First-principles data

RbHSO3 (space group R3m)
functional: rev-vdW-DF2
density: 3.07 g/cm^3
ΔE vs. competing phases: 100 meV/atom

CaEu$_{2}$H$_{6}$ (calcium europium hydride) (space group P-62m)
functional: r2SCAN+rVV10
heat of formation: -0.70 eV per atom

La$_{3}$Sn$_{2}$Si (lanthanum tin silicide) (space group C2/c)
functional: r²SCAN
remark: the magnetic order is undecided
largest atomic magnetic moment: 0.06 Bohr magnetons
saturation magnetisation μ_0M_s: 0.02 T
absolute spin polarisation at the Fermi level: 17 %
lowest energy among non-FM spin configurations, referenced to FM: 0.0 meV per magnetic atom

Ta$_{2}$BSe$_{2}$ (space group P-3m1)
functional: HSE06+D3
heat of formation: -0.94 eV per atom

S$_{3}$Cl (space group C2/m)
functional: r2SCAN+D4
net magnetization: 0.00 μB/atom

Na$_{2}$Ca$_{8}$Pb$_{3}$Bi$_{2}$ intermetallic (space group I4/mmm)
functional: GGA-PBE
density: 4.17 g/cm^3
ΔE vs. competing phases: 64 meV/atom
cohesive energy E$_{c}$: 2.63 eV per atom

Ca$_{2}$Re$_{2}$Si$_{2}$B (space group I4/mmm)
functional: r²SCAN
density: 6.68 g/cm^3
cohesive energy E$_{c}$: 5.35 eV per atom
density of states at the Fermi energy: 0.45 per eV per atom

UCuP2 (space group I4/mmm)
functional: r²SCAN
largest atomic magnetic moment: 2.08 Bohr magnetons
saturation magnetisation μ_0M_s: 0.39 T
absolute spin polarisation at the Fermi level: 74 %
lowest energy among non-FM spin configurations, referenced to FM: 11 meV per magnetic atom
experiment: net moment 0.245 μB/atom (by magnetic measurements, on a single crystal)

Cs$_{2}$RbAs$_{7}$ (cesium rubidium arsenide) (space group P1)
functional: HSE06, on r2SCAN's cells
dE_g/dP (HSE06): -110.5 meV per GPa

GaSeBr (space group P3m1)
functional: r2SCAN+rVV10
density: 4.64 g/cm^3
ΔE vs. competing phases: 13 meV/atom
cohesive energy E$_{c}$: 3.22 eV per atom
experiment: GaSeBr (phase not stated): density 3.96 g/cm³

LiPb$_{2}$O$_{2}$Cl (space group Cmc2$_{1}$)
functional: r2SCAN+rVV10
density: 6.45 g/cm^3
cohesive energy E$_{c}$: 4.00 eV per atom

Ni4ZnGa (space group Amm2)
functional: r²SCAN
net magnetization: 0.11 μB/atom

La$_{2}$GeI$_{2}$ (space group P6$_{3}$/mmc)
functional: r2SCAN+rVV10
mean atomic volume: 37.8 A^3/atom
experiment: La2GeI2 (P-3m1): volume 37.29 Å³/atom (diffraction)

LiSbSe$_{2}$ (space group P-3m1)
functional: HSE
computed smallest direct band-gap energy E$_{g}$,dir: 1.18 eV

MnGa$_{4}$ intermetallic (space group Im-3m)
functional: GGA-PBE
density: 6.29 g/cm^3
ΔE vs. competing phases: -47 meV/atom
cohesive energy E$_{c}$: 3.05 eV per atom
density of states at the Fermi energy: 0.29 per eV per atom

ScCo2 (space group Fd-3m), no spin
functional: GGA-PBE
computed band gap E$_{g}$: 0.00 eV
experiment: ScCo2 (MgCu2 type, Fd-3m): band gap 0 eV (a metal, no gap)